DFT results

rVV10 predicts that 4Hb-tantalum disulfide has a cell length a of 3.384 Å and a unit cell dimension c of 23.93 Å. In experiments on it, a = 3.332, c = 23.62 Å (4Hb).
rSCAN predicts that Cd2Ag4SiGeS8 (Pm) (remark: doubtful: it includes the strain energy of another functional's geometry) has a ΔHf of -0.52 eV per atom.
r2SCAN gives a neutral Ag vacancy defect (Va_{Ag}) in VAg3Se4 (P-43m) (32-atom cell) an average outward displacement of the defect's nearest neighbors of -0.224 Å and a displacement d_max of the most displaced host atom of 0.224 Å.
GW (G₀W₀@PBEsol) gives Al3GaInP5 (Cm) a calculated largest Eg near the Fermi energy of 1.631 eV and a calculated HOMO-LUMO gap of 1.631 eV.
r²SCAN+SOC predicts that a (010)-oriented Sn4Pd2La3 surface (C2/m) (9.4 Å film) has a work function of 3.61 eV.
HSE06 predicts that Pd2La3Ge2 (Immm) has a calculated band gap Eg of 0.00 eV.
r2SCAN gives BeTlCl3 (C2/m) an electron effective mass of 0.55 m₀.
v2-sregTM gives CrTa7 (R-3m) a density of states within about 0.4 eV of the Fermi energy of 1.248 states/eV per atom.
LDA predicts that the (11-20) surface of InGa3AsSb3 (R3m) (8.6 Å film) (remark: doubtful: it includes the strain energy of another functional's geometry) has a surface energy per unit area of 0.57 J m-2.
HISS predicts that Sn4Zn2Sr3 (C2/m) has a calculated band gap Eg of 0.00 eV.
HSE12s gives MgYAu2 (P4/mmm) a calculated band gap Eg of 0.00 eV.
HSE06 gives a (001)-oriented SnMgSr surface (Pnma) (17.5 Å film) an ionization energy of 2.41 eV.
TASK gives a 2D slab of Sn3Nb2S10 (C2/m) (1 layer) an ionization energy of 5.78 eV.
MVS gives AmI2 (americium(II) iodide) (P21/c) a net magnetization of 2.33 μ_B/atom.
MACE-MPA-0 (machine-learned potential) predicts that a neutral Se vacancy defect (Vac_{Se}) (site 1 of 2) in BiSc4Se3 (Pmmm) (32-atom cell, from the pure elements) has a defect formation enthalpy ΔHf of 3.84 eV.
HSE06 gives O at the Se position (O_{Se}) in stannite-type CZTSe (1 in 16) a calculated largest Eg near the Fermi energy of 0.401 eV and a calculated HOMO-LUMO gap of 0.401 eV. When undoped Cu2ZnSnSe4 (tetragonal (kesterite or stannite), I-4) is measured, the band gap is 0.93 eV (300 K, spectroscopic ellipsometry).
LDA+U gives V2NiF12 (P-1) a maximum local spin moment of 1.759 Bohr magnetons.
PBEsol gives Sb at the Cd position (Sb_{Cd}) (site 5 of 5) in ZnCd5Se5Te (Pmm2) (1 in 10) a substitution energy of 2.42 eV.
LDA predicts that a neutral Zn-on-Mg antisite defect (Zn_{Mg}) (next to 3 Ir, 1 Mg and 12 Zn) in Zn8IrMg3 (P3m1) (36-atom cell) has a density of states within about 0.4 eV of the Fermi energy of 0.256 states/eV per atom.
MACE-MPA-0 (machine-learned potential) predicts that InGaTeS (Ima2) has a mean atomic volume of 28.8 Å³ per atom.
HSE06 gives SnSc7O12 (P1) (middle pair) (remark: doubtful: the reference from which the result counts may be unsound) a defect pairing energy (negative when pairing is favourable) of -1.141 eV.
PBEsol predicts that GaCu2Y2 (Cmmm) has a mean atomic volume of 19.3 Å³ per atom.
r2SCAN predicts that Cr2NbTaB4 (Cm) has a ΔHf of -0.54 eV per atom.
HSE06 predicts that Sn substituting for Sb in Y6FeSb2 (P-62m) (16.7% Sn) has a density of states within about 0.4 eV of the Fermi energy of 0.576 states/eV per atom, a spin polarisation in the vicinity of the Fermi level of -12.67 %, a total spin magnetic moment of the cell of 1.572 Bohr magnetons and a maximum local spin moment of 2.931 Bohr magnetons.